Computed values

Q: What does PBE give for zinc-blende GaAs in F4̄3m (+3% strain applied along the [110] axis)?
A: The atomic volume is 24 Å³/atom.
In experiments on unstrained GaAs (F-43m), the volume is 22.59 Å³/atom (diffraction).